La6YSe8 (space group Fm-3m) was studied in HSE, where its calculated band-gap energy equals 0.00 eV. Within MN15-L, PbMgS2 (space group I-42d) is found to have a calculated band-gap energy of 1.14 eV. Within WC, Mg2Hg3Zn2Te7 (space group R3m) (-2.25% biaxial strain in (10-10), no Poisson relaxation) is found to have a calculated band-gap energy of 0.37 eV. Measurements on Cs2TeCl6 (Fm-3m) find an optical gap of 2.51 eV (powder, optical absorption edge). vacancy-ordered double perovskite Cs2TeCl6 was studied in MS-PBEl, where its calculated band-gap energy equals 3.05 eV.